First-principles data

When CdGePSb (R3m, rhombohedral) (on the lattice of CdGePAs) is calculated with rev-vdW-DF2 (remark: doubtful), the average DOS within approximately ±0.2 eV of the Fermi level is 0.517 states/eV per atom.
We ran DFT-PBEsol on Eu2AgCuSb2 (P-6m2, hexagonal) (remark: doubtful) and found that its average DOS within approximately ±0.2 eV of the Fermi level is 0.797 states/eV per atom and its spin polarization near the Fermi level is 89.95 %.
When W2In2PC (Amm2, orthorhombic) is calculated with PBE+D3(BJ), the average DOS within approximately ±0.2 eV of the Fermi level is 0.534 states/eV per atom.
When TiNbAlC (P-6m2, hexagonal) (+1.6% biaxial strain in the (0001) plane) is calculated with rev-vdW-DF2, the average DOS within approximately ±0.2 eV of the Fermi level is 0.365 states/eV per atom, the E(ε) − E(0) is 7.594 meV atom⁻¹ and the ⟨σ∥⟩ (tension positive) is 5.018 GPa.
We ran SCAN on TiMoVN3 (Imm2, orthorhombic) (at 6 GPa) and found that its average DOS within approximately ±0.2 eV of the Fermi level is 0.598 states/eV per atom.
We ran DFT-PBEsol on NbW3CrN5 (P3m1) (-1.5% biaxial strain in the (0001) plane) and found that its average DOS within approximately ±0.2 eV of the Fermi level is 0.558 states/eV per atom and its spin polarization near the Fermi level is 15.08 %.
When a sheet of PdNb2Te6 (+1.5% biaxial strain in its plane) is calculated with DFT-r2SCAN, the average DOS within approximately ±0.2 eV of the Fermi level is 0.269 states/eV per atom, the E(ε) − E(0) is 3.270 meV atom⁻¹ and the average in-plane stress σ2D (+ tensile, − compressive) is 0.928 N/m.
We ran DFT-PBE on B11 TiCu (-3% uniaxial strain along [001], other dimensions held) and found that its average DOS within approximately ±0.2 eV of the Fermi level is 0.587 states/eV per atom, its average band velocity magnitude at EF is 3.699 10⁵ m/s, its E(ε) − E(0) is 9.728 meV atom⁻¹ and its stress along the uniaxial loading direction (positive for tension) is -6.430 GPa.
When Ag2PdSn (Pm, monoclinic) (-1.5% biaxial strain in the (100) plane) is calculated with DFT-PBE, the average DOS within approximately ±0.2 eV of the Fermi level is 0.351 states/eV per atom, the E(ε) − E(0) is 2.779 meV atom⁻¹ and the ⟨σ∥⟩ (tension positive) is -1.455 GPa.
We ran optB88-vdW on InSbS4 (Cmmm, orthorhombic) (at 2 GPa) (remark: doubtful) and found that its average DOS within approximately ±0.2 eV of the Fermi level is 0.193 states/eV per atom.
We ran SCAN on α-tantalum hemicarbide (at 15 GPa) and found that its average DOS within approximately ±0.2 eV of the Fermi level is 0.218 states/eV per atom.
When indium antimonide (InSb) (Pmmn, orthorhombic) is calculated with DFT (LDA) (remark: doubtful), the average DOS within approximately ±0.2 eV of the Fermi level is 0.369 states/eV per atom, the average band velocity magnitude at EF is 12.27 10⁵ m/s and the ΔE relative to the ZB phase is 94.24 meV atom⁻¹.
We ran DFT-PBEsol on tantalum carbide (TaC) (P63/mmc, hexagonal) (started as NiAs type) and found that its average DOS within approximately ±0.2 eV of the Fermi level is 0.418 states/eV per atom, its average band velocity magnitude at EF is 4.723 10⁵ m/s, its Voigt–Reuss–Hill shear modulus is 184.7 GPa, its Young's modulus E in the Hill approximation is 463.5 GPa and its E − E_rocksalt is 374.2 meV atom⁻¹. When TaC (Fm-3m) is measured, the shear modulus is 216 GPa (room-temperature experiment of Brown et al. 1966) and the Young's modulus is 538 GPa (preferred value).
We ran DFT-PBE on stumpflite (PtSb) (+2% biaxial strain in the (11-20) plane) and found that its average DOS within approximately ±0.2 eV of the Fermi level is 0.508 states/eV per atom, its E(ε) − E(0) is 7.929 meV atom⁻¹ and its ⟨σ∥⟩ (tension positive) is 2.726 GPa.
When InBAsSb (Pmm2, orthorhombic) is calculated with DFT-PBEsol, the average DOS within approximately ±0.2 eV of the Fermi level is 0.408 states/eV per atom and the average band velocity magnitude at EF is 6.855 10⁵ m/s.
When NiCu2Al (P2/m, monoclinic) is calculated with DFT-PBE, the average DOS within approximately ±0.2 eV of the Fermi level is 0.453 states/eV per atom and the average band velocity magnitude at EF is 5.302 10⁵ m/s.
When ilmenite TiFeO3 (R-3, rhombohedral) (+6.75% shear strain between [1-100] and [0001]) is calculated with DFT-PBE, the average DOS within approximately ±0.2 eV of the Fermi level is 0.329 states/eV per atom, the spin polarization near the Fermi level is -100 % and the highest spin moment of any atom is 3.595 μB. When unstrained TiFeO3 (R-3) is measured, the ordered moment is 4 μB (for Fe, approximate, neutron diffraction).
We ran DFT (LDA) on SnCd4SeTe4 (R3m, rhombohedral) (on the lattice of SnPb4SeTe4) and found that its average DOS within approximately ±0.2 eV of the Fermi level is 0.183 states/eV per atom.
When Mo (Im-3m) is calculated with DFT-r2SCAN, the average DOS within approximately ±0.2 eV of the Fermi level is 0.575 states/eV per atom and the average band velocity magnitude at EF is 8.242 10⁵ m/s.
When CoNi2Ru (Cmmm, orthorhombic) is calculated with DFT-PBE (remark: doubtful), the average DOS within approximately ±0.2 eV of the Fermi level is 1.417 states/eV per atom.
We ran DFT (LDA) on Ni4SiGe3 (Pm) (+3.6% shear strain between [001] and [100]) and found that its average DOS within approximately ±0.2 eV of the Fermi level is 0.286 states/eV per atom, its E(ε) − E(0) is 6.721 meV atom⁻¹ and its shear stress is 4.732 GPa.
We ran DFT-PBE on TaIrO4 (Cmmm, orthorhombic) and found that its average DOS within approximately ±0.2 eV of the Fermi level is 0.250 states/eV per atom, its Voigt–Reuss–Hill shear modulus is 71.81 GPa, its Young's modulus E in the Hill approximation is 196.6 GPa, its Poisson's ratio (Hill) is 0.369, its longitudinal acoustic velocity (polycrystalline average) is 5.737 km s⁻¹ and its S-wave velocity of the polycrystalline material is 2.616 km s⁻¹.
When ordered Hf0.5Ti1.5N (Amm2, orthorhombic) (+1% biaxial strain in the (010) plane) is calculated with DFT-PBE, the average DOS within approximately ±0.2 eV of the Fermi level is 0.483 states/eV per atom.
When Li2AgVO4 (P-6m2, hexagonal) is calculated with DFT-r2SCAN, the average DOS within approximately ±0.2 eV of the Fermi level is 0.189 states/eV per atom.